DFT results

Rb5CuSe3 [P-62m], +1% (11-20) biaxial strain; DFT-PBE; energy relative to the unstrained structure 0.428 meV per atom; direction-averaged in-plane stress σ_ip (positive for tension) 0.164 GPa
NbCrGe [P3m1]; PW91; density of electronic states g(E) within roughly 0.2 eV on either side of the Fermi level 0.748 states/eV per atom; mean Fermi velocity ⟨v_F⟩ 3.198 10⁵ m/s
ordered Cd0.8Hg0.2Te [Imm2], +1.5% strain along [100], no Poisson relaxation; HSE06@PBE; calculated direct gap E_g,dir 0.922 eV; vs expt.: unstrained Cd0.8Hg0.2Te (alloy, F-43m): band gap 1.05 eV (300 K, optical transmission)
InGaTe2, sheet; DFT-PBE (remark: doubtful); electron affinity (EA) 4.12 eV
Hf2Zr5CN6 [Cm], +2.4% biaxial strain in the (001) plane; DFT-PBEsol; density of electronic states g(E) within roughly 0.4 eV on either side of the Fermi level 0.301 states/eV per atom; energy relative to the unstrained structure 20.55 meV per atom; direction-averaged in-plane stress σ_ip (positive for tension) 11.45 GPa
zinc-blende AlAs, uniaxial [111] strain of +0.75%; GFN1-xTB (tight binding); energy relative to the unstrained structure 0.339 meV per atom; axial stress under uniaxial loading (tensile positive) 0.702 GPa
NbSi5C6 [P3m1], +1.6% (0001) biaxial strain; DFT-PBEsol; lattice parameter a 3.166 angstrom; lattice constant c 15.57 angstrom; calculated density 3.753 g cm⁻³; avg. NN distance r_NN 1.919 angstrom; shortest Si nearest-neighbour distance 1.894 angstrom; first-shell Si bond distance (max.) 1.926 angstrom
AuBi2Sb2 [Aea2]; MACE-MPA-0 (machine-learned potential); lowest q = 0 optical phonon frequency ν_opt (minus sign if imaginary) 14.59 cm⁻¹
CdCoO2 [R-3m]; LDA+U; max. atomic spin moment m_s 2.716 Bohr magnetons
V4Co4N [Imm2], uniaxial [010] strain of -1%; DFT-PBEsol; cell volume per atom 10.7 Å3/atom
ordered PbHf0.5Ti0.5O3 [Imm2]; PBEsol+U; m_h* (harmonic average over directions) 0.547 m_e
ordered PbTe0.75S0.25 [Cmmm]; WC; density of electronic states g(E) within roughly 0.4 eV on either side of the Fermi level 0.317 states/eV per atom
YPbPS [P4/mmm], -1.5% biaxial strain in the (001) plane; MACE-MPA-0 (machine-learned potential); cell volume per atom 24.2 Å3/atom
ordered Hf0.5Zr0.5O2 [P-4m2], uniaxial [001] strain of +1.6%; HSE06@PBE; calculated E_gap 6.36 eV
CdSnSiGeO7 [P1], +1.2% uniaxial strain along [010]; DFT-PBEsol; effective mass of electrons 0.30 m_e
MgTiGeO5 [Amm2], +4.5% (100) biaxial strain; PET-OMat-S (machine-learned potential); cell volume per atom 12.1 Å3/atom